Formula, Symmetry, System, Method, Remark, Result, lab value
ordered Al0.25Ga0.75P0.25Sb0.625As0.125, Cm, -, r²SCAN, -, heat of formation -0.29 eV per atom, -
Sr2InBi5, Cmmm, -, PET-OMat-S (machine-learned potential), -, volume 32.3 A^3/atom, -
Ti8CdCu3, C2/m, -1.2% uniaxial strain along [001], PBEsol, -, DOS near EF (about ±0.4 eV) 0.888 states/eV per atom; strain energy Es 0.467 meV per atom; σ_uniaxial (tensile > 0) -0.828 GPa, -
C8H7BrO2, P-1, at 4 GPa, HSE06+D3(BJ), doubtful: the cell isn't fully relaxed, theoretical lowest direct bandgap 3.101 eV; hole eff. mass (directional harmonic avg.) 1.972 m₀, -
Ga3Al2As5, I-4m2, +1.5% uniaxial strain along [100], PBEsol, -, conduction-band effective mass 0.06 m₀, -
layered perovskite strontium pyroniobate, Cmc21, -4.5% biaxial strain in the (001) plane, r²SCAN, -, longest center-to-vertex distance in the O coordination polyhedron 2.589 angstrom; out-of-plane strain normal to (001) 5.719 %, -
CaAu2GeS2Se2, C2, -, vdW-DF-cx, doubtful: it includes the strain energy of another functional's geometry, heat of formation -0.61 eV per atom, -
C8H18N2Te4, C2/m, -, r²SCAN+D3(BJ), -, volume 14.2 A^3/atom, -
Ge2TiSiO8, Pmmm, -, rigid-ion Morse (force field), -, volume 9.4 A^3/atom, -
ScTi2AsO6, R3, -, r²SCAN, -, DOS near EF (about ±0.2 eV) 0.387 states/eV per atom; spin polarization ratio near the Fermi energy 99.85 %; largest local magnetic moment (spin contribution) 1.121 Bohr magnetons, -
TaMoCN, P3m1, P3m1 order with 19% unlike pairs, r²SCAN-L, doubtful: it includes the strain energy of another functional's geometry, "E − E(P3m1 order, 12% unlike pairs) 10.00 meV per atom", -
Rh6CoNiAl8, I4/mmm, +3% biaxial strain in the (001) plane, PBEsol, -, DOS near EF (about ±0.4 eV) 0.396 states/eV per atom; strain energy Es 24.37 meV per atom; mean in-plane stress (negative in compression) 9.974 GPa, -
Cr3Cu, Cmmm, -, SevenNet-0 (machine-learned potential), -, volume 11.6 A^3/atom, -
C6F15P, R-3, at 6 GPa, LDA, -, theoretical bandgap energy 4.59 eV, -
Au2WS4, I-42m, -, HSE12, -, theoretical bandgap energy 1.45 eV, -
C15 TiCo2, Fd-3m, -, HSE06, doubtful: it includes the strain energy of another functional's geometry, heat of formation 0.27 eV per atom, -
RbYbSe2, P63/mmc, -, ωB97X, -, volume 30.0 A^3/atom, -
Ti3Co3Ge2Si, P-62m, -3% uniaxial strain along [11-20], SCAN, -, net magnetic moment μ 0.12 μB/atom, -
HfZrTi2S4Se4, C2/m, -, HISS, -, theoretical lowest direct bandgap 0.824 eV, -
Cs2NaSbF6, Fm-3m, -, HSE06, -, theoretical lowest direct bandgap 5.640 eV; median energy of optical excitations 13.25 eV, -
ordered CaZnGe0.5Sn0.5, P-6m2, -, SG4, -, frequency of the lowest Γ-point optical mode (negative values denote imaginary frequencies) -69.76 1/cm, -
potassium tetratitanate, C2/m, at 4 GPa, DD-r²SCANH, -, theoretical bandgap energy 5.94 eV, K2Ti4O9 (C2/m) at ambient pressure: band gap 3.54 eV (optical absorption edge)
CsCoC4O4, I-4, "-1.5% biaxial strain in the (001) plane, other dimensions held", DD-r²SCANH, -, theoretical lowest direct bandgap 6.853 eV, -
GePb3, Pmmn, -, MACE-MPA-0 (machine-learned potential), -, G_VRH 4.76 GPa; modulus of elasticity (Hill average) 13.52 GPa; Poisson's ratio (Voigt–Reuss–Hill average) 0.420; longitudinal sound velocity vl (polycrystalline) 2.116 km s⁻¹; transverse elastic wave velocity in the polycrystal 0.787 km s⁻¹; θD from elastic constants 79.49 K, -